r²SCAN gives Ca1 Ga2 O7 P2 (R32) a calculated E_g (direct) of 4.076 eV.

LDA gives ordered Mg0.75Cd0.25Te0.25S0.75 (R3m) a calculated E_g (direct) of 1.496 eV.

DD-RSH-CAM predicts that Hf1 S6 Sn2 (P-31m) has a calculated E_g (direct) of 2.005 eV.

HSE gives InBP2 (R3m) (+2.4% uniaxial strain along [1-100], other dimensions held) a calculated E_g (direct) of 0.733 eV.

SCAN+rVV10 gives As4 In2 Mg1 Sn1 (I-42m) (at a pressure of 0.5 GPa) a calculated E_g (direct) of 0.499 eV.

RS-DDH predicts that NaAg2ScCl6 (R3) has a calculated E_g (direct) of 5.540 eV.

DD-RSH-CAM predicts that Lu4N2O3 (C2/m) has a calculated E_g (direct) of 4.050 eV.

DD-r²SCANH gives ZrGeO4 (Cmmm) (+1.6% biaxial strain in the (010) plane) a calculated E_g (direct) of 3.564 eV.

HSE predicts that Ba2 Hf1 S4 (I4/mmm) has a calculated E_g (direct) of 1.780 eV and a median photon energy of the optical transitions of 6.368 eV.

HSE gives B1 Cl2 K1 Se3 Zn2 (R32) a calculated E_g (direct) of 3.536 eV.

HSE gives Ba1 La2 Se5 Zn1 (I4/mcm) (lattice fixed to that of BaLa2ZnS5) a calculated E_g (direct) of 1.449 eV.

BEEF-vdW predicts that RbBa2O6At (R-3) has a calculated E_g (direct) of 1.621 eV.

HSE gives silicon (Si) (C2/m) (at a pressure of 2 GPa) a calculated E_g (direct) of 1.120 eV. As measured, Si (Fd-3m) at ambient pressure has a smallest direct gap of 3.34 eV (at zone centre).

HSE predicts that As4 B4 Ga1 Sb1 (Imm2) (lattice fixed to that of GaB4P4Sb) has a calculated E_g (direct) of 0.439 eV.

HSE gives As5 B2 Ga3 (Imm2) a calculated E_g (direct) of 1.365 eV.

B3LYP gives GaAl4P2As3 (I-4m2) a calculated E_g (direct) of 2.794 eV.

optB88-vdW gives Ag1 As1 Li2 S4 (I-42m) a calculated E_g (direct) of 1.791 eV.

r²SCAN gives O2 Sn1 Zn1 (P63mc) a calculated E_g (direct) of 0.884 eV.

HSE gives Al1 C1 Lu1 O1 (P63mc) a calculated E_g (direct) of 3.362 eV.

DD-r²SCANH predicts that Al1 Au1 In4 Se8 (P-42m) has a calculated E_g (direct) of 1.419 eV.

AM05 gives wurtzite aluminum phosphide (P63mc) (at a pressure of 1.5 GPa) a calculated E_g (direct) of 2.401 eV. Experimentally, AlP (F-43m) at ambient pressure has a smallest direct gap of 3.62 eV (experimental value from Madelung's handbook).

evGW0@r²SCAN predicts that Cl1 Li1 O2 (Cmcm) (at a pressure of 2 GPa) has a calculated E_g (direct) of 7.558 eV.

HSE predicts that Al3 O8 Sc1 Zn2 (R-3m) has a calculated E_g (direct) of 5.478 eV.

BEEF-vdW gives Ba2 Cl1 Ga1 O3 (P4/nmm) (lattice fixed to that of Ba2InO3Cl) a calculated E_g (direct) of 1.428 eV.

HSE gives Bi1 Ga1 O3 (Cm) (at a pressure of 9 GPa) a calculated E_g (direct) of 3.839 eV.

GGA-PBEsol gives ordered Mg0.75Hg0.25O (Pmmm) (remark: doubtful: the gap is so narrow that the bands may be crossed or inverted) a calculated E_g (direct) of 1.319 eV.

HSE gives ordered PbS0.6Te0.4 (C2/m) a calculated E_g (direct) of 1.044 eV.

HSE predicts that Ga5 Sb3 Se3 (Pmm2) has a calculated E_g (direct) of 0.830 eV.

HSE gives SiSn (P-6m2) (at 0.5 GPa) a calculated E_g (direct) of 0.709 eV.

r²SCAN+rVV10 predicts that rutile SnO2 (P42/mnm) has a calculated E_g (direct) of 1.764 eV. In the lab, it shows a band gap of 3.47 eV (298 K).

M08-SO predicts that dicalcium plumbide (Ca2Pb) (Fm-3m) has a calculated E_g (direct) of 2.945 eV. In the lab, Ca2Pb (Pnma) shows a band gap of 0.46 eV (temperature dependence of resistivity).

HSE gives strontium nitride bromide (Sr2NBr) (R3m) a calculated E_g (direct) of 2.996 eV.